crystal	symmetry	system	theory	result	expt.
rutile FeF$_2$	P4$_2$/mnm, #136	with the lattice vectors of MnF$_2$	PBEsol	magnetic moment 1.33 μB per atom	FeF2 (amorphous): saturation moment per atom = 1.3 μB (film, approximate; saturated at high field, below 21 K, magnetization)
alpha-Ga$_2$O$_3$	R$\bar{3}$c, #167	-	r2SCAN	volume 9.6 Å³ per atom	Ga2O3 (C2/m): volume = 10.44 Å³/atom (273 K, diffraction)